First-principles data

Sc6Ga2O in Fm-3m was studied in r²SCAN+rVV10, where its E_f equals -1.07 eV/atom.
Within r²SCAN+rVV10, PbSe3 in P21/m, No. 11 is found to have an E_f of -0.23 eV/atom.
ErCu2ScTe4 in P3m1 was studied in r²SCAN+rVV10, where its E_f equals -0.95 eV/atom.
CrAu4 in I4/m, No. 87 was studied in DFT (r2SCAN), where its E_f equals -0.08 eV/atom.
Within hybrid DFT (HSE06), α-strontium metatantalate is found to have an E_f of -3.13 eV/atom.
Ti12Ga8SiN3 in R32, No. 155 (non-spin-polarized) was studied in DFT (r2SCAN), where its E_f equals -0.84 eV/atom.
Rb2TeO3 in C2/m was studied in hybrid DFT (HSE06), where its E_f equals -1.46 eV/atom.
Within r²SCAN+rVV10, B2 ScIr in Pm-3m, No. 221 is found to have an E_f of -1.10 eV/atom. Experiment gives it a formation enthalpy of -180 kJ/mol, or -0.93 eV per atom (give or take 0.031, by direct synthesis calorimetry).
YAlSi in Cmcm, No. 63 was studied in DFT (r2SCAN), where its E_f equals -0.67 eV/atom.
Sr2GaN in Pnma, No. 62 was studied in hybrid DFT (HSE06), where its E_f equals -0.49 eV/atom.
Mg2HgCdS4 in I-42m, No. 121 was studied in DFT (r2SCAN), where its E_f equals -1.07 eV/atom.
Ba6Mg23 in Fm-3m, No. 225 was studied in DFT (r2SCAN), where its E_f equals -0.08 eV/atom.
Sr2CeO4 (distrontium cerate) in Pbam, No. 55 was studied in hybrid DFT (HSE06), where its E_f equals -3.11 eV/atom.
MnFe4SiB2 in I4/mcm, No. 140 was studied in DFT (r2SCAN), where its E_f equals -0.28 eV/atom.
AsSe in Pbcn was studied in r²SCAN+D4, where its E_f equals -0.10 eV/atom. In experiments on AsSe (monoclinic, P21/c), the formation enthalpy is -0.2 eV/atom (298.15 K).
Cu3Ni4HfV16O48 in C2, No. 5 was studied in hybrid DFT (HSE06), where its E_f equals -2.22 eV/atom.